Compound; Space group; Case; Method; Remark; Result; measured
ordered GeAs0.5P0.5; Cm, #8; two-dimensional structure, 1 layer; LDA; doubtful; CBM depth below vacuum 4.08 eV; -
stannite-type CCdTS; -; neutral native Sn interstitial (Sn_i), 32-atom cell, from the pure elements; TPSS; doubtful: it includes the strain energy of another functional's geometry; formation energy 2.30 eV; -
hcp zirconium(0001) surface; -; 12.9 Å film; revPBE; -; surface formation energy 1.49 J/m²; Zr (α (hcp), P63/mmc): mean surface energy = 1.9 J/m²
Zn2SnGeO6; R3; -; PBEsol; -; bulk elastic modulus 158 GPa; -
In2AlPAs2; Cm; -; PBE+D3(BJ); doubtful: the result may owe much to the strain of another method's geometry; electron effective mass m* 0.07 m_0; -
RbSr3AsSe2; P4/mmm, #123; -; PBE+D3(BJ); -; mean density of states in a window of roughly ±0.4 eV centred on EF 0.286 states/eV per atom; -
In3Al2GaP3As3; Cm; (010) surface, 12.3 Å film; PBEsol; -; ionization potential (IP) 5.22 eV; -
TaNbCN; R3m; neutral C vacancy, 28-atom cell; rev-vdW-DF2; -; mean density of states in a window of roughly ±0.4 eV centred on EF 0.354 states/eV per atom; -
ordered WS0.5Se1.5; P2/m, #10; -; LDA; -; theoretical band gap 0.75 eV; -
SnCuO2; P4mm, #99; two-dimensional structure, 4 layers; PBE+D3(BJ); doubtful; mean density of states in a window of roughly ±0.2 eV centred on EF 0.362 states/eV per atom; -
Cd5HgSe3Te3(010) surface; Cm, #8; 13.4 Å film; r2SCAN; -; theoretical band gap 1.24 eV; -
Hf4C3N; Cmmm, #65; S on the N site (SN), 1 in 4; PBEsol; -; substitutional energy 1.86 eV; -
diamond cubic silicon(111) surface; Fd-3m, #227; 9.5 Å film, hydrogen-capped; HSE06; -; theoretical direct band gap 2.530 eV; bulk Si (diamond, Fd-3m): smallest direct gap = 3.4 eV (approximate)
ZnSnS2; R3m, #160; two-dimensional structure, 3 layers; rev-vdW-DF2; -; "mean nearest-neighbour distance 2.441 Å; thickness excluding van der Waals radii 20.26 Å; mean interlayer d-spacing 7.750 Å"; -
SnGeSi; P3m1; P substituting for Si (site 2 of 4), 1 in 12; PBEsol; -; "a 4.148 Å; c 20.47 Å; average distance from the dopant site to its 4 nearest neighbors 2.501 Å; relative change in volume per atom -0.349 %"; -
wurtzite cadmium telluride; P6_3mc, #186; -; HSE06@PBE; -; theoretical band gap 1.50 eV; CdTe (wurtzite, P63mc): band gap = 1.53 eV (nanostructure, micro-photoluminescence)
BiInSe3; -; Ca on the In site (CaIn) in a sheet, under -0.8% of biaxial strain in its plane, 1 in 7; LDA; -; "theoretical maximum gap around the Fermi energy 1.179 eV; theoretical energy separation between the highest filled and lowest empty states 0.000 eV"; -
ZrBeSi; Cmcm; neutral Si vacancy, under +0.75% of biaxial strain in the (10-10) plane (on the ordered crystal's own axes), 24-atom cell, from the pure elements; LDA; -; formation energy 3.95 eV; -
ordered Sc0.5In0.5N; P-6m2, #187; neutral In antisite on the Sc site (InSc), 32-atom cell, from the pure elements; MACE-MPA-0 (machine-learned potential); -; formation energy 3.98 eV; -
OsSe2; Pnnm; (010) surface, 14.9 Å film; PW91; -; E_vac − EF 4.95 eV; -
CsCl-type thallium(I) iodide(110) surface; Pm-3m, #221; 11.9 Å film; HSE06@PBE; -; CBM depth below vacuum 3.55 eV; TlI (Cmcm): electron affinity = 3 eV
ordered Hf0.5Zr0.5Cl4; P2, #3; -; PBE+D3(BJ); -; relative permittivity εr (electronic contribution, averaged over directions) 3.278; -
4H-Ge; P63/mmc; (0001) surface, 13.2 Å film, hydrogen-capped; PBEsol; -; ionization potential (IP) 4.28 eV; -
TiCrC2(11-20) surface; R-3m, #166; 8.8 Å film; PBEsol; doubtful; E_vac − EF 4.49 eV; -